Simulation summary

DFT-PBEsol run on B1 sodium bromide finished: calculated lowest direct band-gap energy E_dir = 4.059 eV; vs lab value: band gap 7.1 eV
GLLB-SC run on alpha-cristobalite germanium dioxide finished: calculated bandgap = 6.33 eV; vs lab value: GeO2 (rutile, P42/mnm): band gap 4.6 eV (single crystal, spectroscopic ellipsometry)